Calculated properties

CsRbPdS$_2$(010) surface (Imm2), 11.0 Å film
functional: r²SCAN+SOC
theoretical band gap: 0.52 eV

Mg$_5$La$_6$Ag(100) surface (Cmmm), 8.2 Å film
functional: PBEsol
theoretical band gap: 0.00 eV

anatase TiO2 (I41/amd), (101) surface, 7.0 Å film
functional: HSE06
theoretical band gap: 4.47 eV
experiment: bulk TiO2 (anatase, I41/amd): band gap = 3.2 eV

Co3Ni8 (C2/m)
functional: LDA
theoretical band gap: 0.00 eV

Sc$_4$RhInGa$_2$(11-20) surface (R-3m), 7.1 Å film
functional: r2SCAN
theoretical band gap: 0.00 eV

Na$_2$TlAs(010) surface (P2$_1$/m), 4.5 Å film
functional: HSE06
theoretical band gap: 1.01 eV

Hf$_5$C$_4$N (I4/m)
functional: optB88-vdW
theoretical band gap: 0.00 eV

ordered Cu$_2$Si$_{0.5}$Ge$_{0.5}$Se$_3$ (Cm)
functional: HSE06
theoretical band gap: 1.28 eV

MoSSe (Pnnm)
functional: LDA
theoretical band gap: 0.84 eV
experiment: MoSSe (Janus 1H monolayer, P3m1): optical gap = 1.75 eV (monolayer, 77 K, photoluminescence)

MoRh$_2$ (P2$_1$/m)
functional: BLYP
theoretical band gap: 0.00 eV
experiment: MoRh2 (ε, hexagonal, P63/mmc): band gap = 0 eV (a metal, no gap)

Y$_2$Pt$_2$In$_3$(110) surface (C2/m), 11.9 Å film
functional: r2SCAN
theoretical band gap: 0.00 eV

L12 FePd$_3$(311) surface, 5.8 Å film
functional: HSE03
theoretical band gap: 0.00 eV
experiment: bulk FePd3 (Pm-3m): band gap = 0 eV (a metal, no gap)

RbAuSeS$_2$(100) surface (C2/c), 12.1 Å film
functional: revTPSS
remark: doubtful: the cells may differ in a second way, such as a distortion that only some of them made, so their differences needn't come from the stated change
theoretical band gap: 1.86 eV

ordered Ge$_{2.5}$Si$_{1.5}$C(100) surface (Imm2), 7.2 Å film
functional: rev-vdW-DF2
theoretical band gap: 0.00 eV

Sr$_3$ZnTa$_2$O$_9$ (P-3m1)
functional: HSEsol
theoretical band gap: 4.87 eV

Ti$_2$NbC(100) surface (C2/m), 9.9 Å film
functional: HISS
theoretical band gap: 0.00 eV

NiCuAl(001) surface (Cmcm), 9.5 Å film
functional: HSE12s
theoretical band gap: 0.00 eV

CsHg$_2$GaSe$_4$, (001) film, about 9 Å thick (on the ordered crystal's own axes)
functional: HSE06
theoretical band gap: 2.63 eV

InSb$_5$Se$_4$Te$_5$ (Cm), sheet, 1 layer
functional: HSE06+D3
theoretical band gap: 0.99 eV

Cs$_2$TlCl$_5$(100) surface (I4mm), 7.7 Å film
functional: HSE06
theoretical band gap: 3.83 eV

Ca$_2$MgRh$_2$(100) surface (P4/mbm), 13.9 Å film
functional: HSE06
theoretical band gap: 0.00 eV

stannite Cu$_2$HgSiTe$_4$(100) surface (I-42m), 15.2 Å film
functional: BEEF-vdW
remark: doubtful: the gap is so narrow that the bands may be crossed or inverted
theoretical band gap: 0.07 eV

Cu$_2$SnSSe$_2$(110) surface (Cmc2$_1$), 5.9 Å film
functional: HISS
theoretical band gap: 1.55 eV

VCoPtPd (I-4m2)
functional: PBEsol
remark: doubtful
theoretical band gap: 0.00 eV

ScTiAg$_4$(101) surface (P4/mmm), 12.8 Å film
functional: HSE06
theoretical band gap: 0.00 eV

Ca4Cd3Ag (Im-3m)
functional: HSE06
theoretical band gap: 0.00 eV

Cs$_4$IrO$_4$ (C2/m)
functional: HSEsol
theoretical band gap: 2.01 eV

Nb$_3$WMo$_6$(100) surface (P2$_1$/m), 15.0 Å film
functional: HSE06
theoretical band gap: 0.00 eV

Ba5Sb4 (Cmce)
functional: LDA
theoretical band gap: 0.29 eV

In$_5$Ge(100) surface (Cmmm), 10.6 Å film
functional: PBEsol
theoretical band gap: 0.00 eV

CaMg$_5$Cu$_2$ (Immm)
functional: HSEsol
theoretical band gap: 0.00 eV

ordered BaCdPBr$_{0.5}$Cl$_{0.5}$ (Pm)
functional: HSE06+D3(BJ)
theoretical band gap: 2.01 eV